MACE-MPA-0 (machine-learned potential) gives trigonal Ba2SnTe3 (P-3m1) a volume per atom of 40.5 Å^3/atom. PET-OMat-S (machine-learned potential) predicts that tetragonal PrCo2B2 (I4/mmm) has a volume per atom of 13.0 Å^3/atom. optPBE-vdW gives Mg2GaBiN4 (Pmc21) a volume per atom of 14.0 Å^3/atom. r2SCAN gives tetragonal Rh8Sn (I4/mmm) a volume per atom of 14.4 Å^3/atom. r2SCAN predicts that tetragonal Ir4Pt5 (I4/mmm) has a volume per atom of 14.8 Å^3/atom. PET-MAD-S 1.6 (machine-learned potential) gives pyrite-type magnesium dioxide a volume per atom of 9.4 Å^3/atom. r2SCAN predicts that BeZn2TeSe2 (Cm) has a volume per atom of 22.7 Å^3/atom. r2SCAN predicts that La2Pd4InAl (P-3m1) has a volume per atom of 21.5 Å^3/atom. PBEsol predicts that orthorhombic FeNiGa6 (Pmn21) has a volume per atom of 15.3 Å^3/atom. PBEsol predicts that monoclinic Zn4SiGe3O12 (Cm) has a volume per atom of 13.1 Å^3/atom. r2SCAN+D3(BJ) gives orthorhombic TaW3Se8 (Pmm2) a volume per atom of 20.9 Å^3/atom. HSE06 predicts that LiAlSe2 (I-42d) has a volume per atom of 23.2 Å^3/atom. MACE-MPA-0 (machine-learned potential) predicts that Ni6CoPt (P-6m2) has a volume per atom of 11.6 Å^3/atom. PET-MAD-S 1.6 (machine-learned potential) predicts that tetragonal V2TiGa2 (P4/mbm) has a volume per atom of 14.6 Å^3/atom. r2SCAN gives monoclinic HfNb2MoB4 (C2/m) a volume per atom of 12.3 Å^3/atom. PBEsol predicts that monoclinic VCo4Ni (C2/m) (remark: doubtful) has a volume per atom of 10.5 Å^3/atom. r2SCAN gives trigonal potassium bismuth disulfide (P-3m1) a volume per atom of 27.6 Å^3/atom. Measurements on KBiS2 (R-3m) find a volume of 27.18 Å³/atom (293 K, diffraction). r2SCAN predicts that orthorhombic Sc2Mn2PbSi (Imma) has a volume per atom of 19.6 Å^3/atom. r2SCAN gives tetragonal RhPd2Cu5 (I4/mmm) a volume per atom of 12.7 Å^3/atom. PBE0 gives trigonal AlIn2Si3C3N3 (P31m) a volume per atom of 11.7 Å^3/atom. PBEsol predicts that Ba2NiZn (R3m) has a volume per atom of 33.4 Å^3/atom. PBEsol predicts that WNiP (P-62m) has a volume per atom of 12.1 Å^3/atom. r2SCAN+D3(BJ) predicts that triclinic Al2SnIBr5 (P1) has a volume per atom of 34.0 Å^3/atom. EAM (force field) predicts that rhombohedral TaCo2Ni (R-3m) has a volume per atom of 12.2 Å^3/atom.